First-principles data

When CoCdTlCl$_5$ (C2/c, #15) is calculated with HSE06, the calculated smallest direct band-gap energy E$_g$,dir is 4.13 eV and the calculated E$_{gap}$ with SO coupling is 4.03 eV.
When AuAgHF$_6$ (P1, #1) is calculated with r2SCAN, the calculated smallest direct band-gap energy E$_g$,dir is 0.99 eV and the calculated E$_{gap}$ with SO coupling is 0.82 eV.
When MgSr$_2$BaBr$_8$ (P2/m, #10) is calculated with HSE06, the calculated smallest direct band-gap energy E$_g$,dir is 5.11 eV and the calculated E$_{gap}$ with SO coupling is 5.02 eV.
We ran r2SCAN+rVV10 on C$_3$H$_8$ClNO$_2$ (P2$_1$2$_1$2$_1$, #19) and found that its calculated smallest direct band-gap energy E$_g$,dir is 5.34 eV.
We ran HSE06 on GdLiRb$_2$I$_6$ (Fm$\bar{3}$m, #225) and found that its calculated smallest direct band-gap energy E$_g$,dir is 3.77 eV and its calculated E$_{gap}$ with SO coupling is 3.41 eV.
When ZnCa$_2$N$_2$ (I4/mmm, #139) is calculated with HSE06, the calculated smallest direct band-gap energy E$_g$,dir is 1.97 eV and the calculated E$_{gap}$ with SO coupling is 1.64 eV. In the lab, it shows a smallest direct gap of 1.9 eV (crystalline ZnCa2N2, powder) and a band gap of 1.6 eV (crystalline ZnCa2N2, powder).
We ran r2SCAN on MnWN2 (Pbcm) and found that its calculated smallest direct band-gap energy E$_g$,dir is 0.96 eV and its calculated E$_{gap}$ with SO coupling is 0.58 eV.
We ran r2SCAN on SrIn2F6 (C2/c) and found that its calculated smallest direct band-gap energy E$_g$,dir is 3.22 eV.